Simulation summary

When AlAgZr (space group No. 187) is calculated with TPSS, the calculated band gap is 0.00 eV. We ran DFT-LDA on Nb2Ge3 (space group No. 139) and found that its calculated band gap is 0.00 eV. When ZnGa2SiAs4 (space group I-42m) (+1% biaxial strain in the (100) plane) is calculated with PET-OMAD-S (machine-learned potential), the volume is 22.3 Å³/atom. When Al2GaN3 (space group No. 164) is calculated with PET-OMAD-S (machine-learned potential), the volume is 8.7 Å³/atom. We ran HSE06 hybrid DFT on Cs2Li4Br3Cl3 (space group I222) and found that its calculated band gap is 6.12 eV. We ran HSE06 hybrid DFT on Be2Ca3BaN4 (space group No. 38) and found that its E_form is -0.81 eV atom⁻¹. In the lab, unstrained YTaO4 (C2/c) shows a band gap of 5.0 eV (transmittance). When YTaO4 (yttrium orthotantalate) (space group No. 36) (lattice parameters set to LaTaO4 values) is calculated with SOGGA, the calculated E_g (direct) is 3.756 eV. We ran AM05 on Ga7P2As2Sb3 (space group No. 119) (remark: doubtful: it includes the strain energy of another functional's geometry) and found that its E_form is -0.22 eV atom⁻¹. As measured, Al2Ca (Fd-3m) has a volume of 21.49 Å³/atom (diffraction). We ran DFT (PBEsol) on MgCu2-type Al2Ca and found that its volume is 20.8 Å³/atom. When Mg5O2Te3 (space group No. 119) is calculated with rMS-RPBEl, the calculated E_g (direct) is 1.730 eV. When AlGaBAs3 (space group No. 156) (under biaxial strain of +1.5% in the (0001) plane) is calculated with SOGGA11, the strain energy is 4.529 meV/atom and the mean in-plane stress (negative in compression) is 2.444 GPa. We ran Stillinger-Weber (force field) on ZnCd2Te3 (space group No. 156) (under biaxial strain of -0.5% in the (0001) plane) and found that its volume is 31.8 Å³/atom. We ran SCAN on MgAl2O4 (space group R3m) and found that its calculated band gap is 5.43 eV. We ran HSE06 hybrid DFT on BaSI (space group No. 71) and found that its calculated E_g (direct) is 3.366 eV. When HSbS2 (space group No. 12) (under biaxial strain of +0.8% in the (010) plane) is calculated with HSE06+D3(BJ) (remark: without LO-TO splitting), the maximum zone-center phonon frequency (no LO-TO splitting) is 2626 cm-1. When NiO2 (nickel(IV) oxide) (space group No. 186) ((0001) in-plane biaxial strain of +1.5%, no out-of-plane cell relaxation) is calculated with HSE06+D3, the lowest Γ-point phonon frequency excluding acoustic modes (imaginary reported as negative) is 27.08 cm-1. We ran BEEF-vdW on AlGaZn2Ca (space group No. 5) and found that its average DOS within approximately ±0.4 eV of the Fermi level is 0.356 states/eV per atom. When YFrSe2 (space group No. 166) is calculated with DFT (PBEsol), the electron effective mass is 0.44 mₑ. We ran DFT (PBEsol) on PtRu (space group No. 123) (shear strain of +1.8% between the [100] and [001] directions) (remark: without LO-TO splitting) and found that its maximum zone-center phonon frequency (no LO-TO splitting) is 214 cm-1. We ran GFN1-xTB (tight binding) on CaPb3Te4 (space group No. 65) and found that its volume is 28.8 Å³/atom. In the lab, LiAlO2 (phase not stated) shows a formation enthalpy of -1188.7 kJ/mol (298 K). We ran r²SCAN+D3(BJ) on LiAlO2 (lithium aluminium oxide) (space group No. 122) and found that its E_form is -2.97 eV atom⁻¹. We ran DFT (PBEsol) on AuCoSr4 (space group No. 123) and found that its elastic tensor component C33 is 66.89 GPa, its elastic tensor component C44 is 1.69 GPa, its largest local spin magnetic moment μ_spin is 0.085 μ_B, its Poisson's ratio from the Hill-averaged bulk and shear moduli is 0.362 and its spin polarization around the Fermi energy is -63.11 %. When SnP2 (space group No. 205) is calculated with DFT (PBEsol), the volume is 20.8 Å³/atom. We ran r²SCANh on Rb2KBP2 (space group No. 139) and found that its calculated band gap is 1.99 eV.